{"compound": "monoclinic KBe2H5", "space_group": "C2", "method": "DD-RSH-CAM", "calculated electronic band gap [eV]": 7.75}
{"compound": "tetragonal Na3WO4Cl", "space_group": "P4/nmm", "method": "hybrid DFT (HSE06)", "calculated minimum direct band gap [eV]": 6.30}
{"compound": "CsTlBaCl4", "space_group": "I4/mmm", "method": "hybrid DFT (HSE06)", "calculated electronic band gap [eV]": 4.22}
{"compound": "tetragonal AuI", "space_group": "P4_2/ncm", "method": "hybrid DFT (HSE06)", "calculated electronic band gap [eV]": 2.57}
{"compound": "orthorhombic LiNbO3", "space_group": "Fmm2", "experiment": "LiNbO3 (R3c): volume = 10.63 Å³/atom (293 K, diffraction)", "method": "DFT (r2SCAN)", "volume [Å3/atom]": 16.9}
{"compound": "monoclinic Na4Ir5Pd3B8", "space_group": "P2", "method": "DFT (r2SCAN)", "magnetization M [μB per atom]": 0.00}
{"compound": "cubic HeAl2F6", "space_group": "Fd-3m", "method": "DFT (r2SCAN)", "density ρ [g/cm³]": 2.55, "energy relative to competing phases [meV/atom]": 16, "E_coh [eV/atom]": 4.81}
{"compound": "cubic LiAlGe", "space_group": "F-43m", "method": "DFT (r2SCAN)", "density ρ [g/cm³]": 3.33, "energy relative to competing phases [meV/atom]": -157, "E_coh [eV/atom]": 3.37}
{"compound": "orthorhombic LiScCo2Ga2", "space_group": "Cmc2_1", "method": "DFT (PBEsol)", "volume [Å3/atom]": 13.9}
{"compound": "rhombohedral Li2TiTeO6", "space_group": "R3", "method": "DFT (r2SCAN)", "E_f [eV/atom]": -2.17}
{"compound": "tetragonal ZrWSi", "space_group": "I4/mmm", "method": "DFT (PBE)", "magnetization M [μB per atom]": 0.00}
{"compound": "NbF4", "space_group": "I4/mmm", "method": "DFT (r2SCAN)", "max. atomic moment [μ_B]": 0.42, "magnetization [T]": 0.00, "energy of the lowest non-ferromagnetic order relative to the ferromagnetic state [meV per magnetic atom]": -91}
{"compound": "monoclinic Eu2TiO5", "space_group": "P2_1/m", "method": "DFT (PBEsol)", "E_g (PBEsol, f bands excluded, Hubbard-I valence) [eV]": 3.3}
{"compound": "rhombohedral YZrI6", "space_group": "R32", "method": "r2SCAN+rVV10", "volume [Å3/atom]": 40.3}
{"compound": "monoclinic CuFe3S5", "space_group": "P2_1", "system": "transition: Néel", "method": "r2SCAN disordered spins, mean field", "T_N^MFA (disordered-spin method) [K]": 1403}
{"compound": "trigonal ordered Cs0.5Li0.5NbO3", "space_group": "P-3", "method": "r2SCAN+rVV10", "volume [Å3/atom]": 16.7}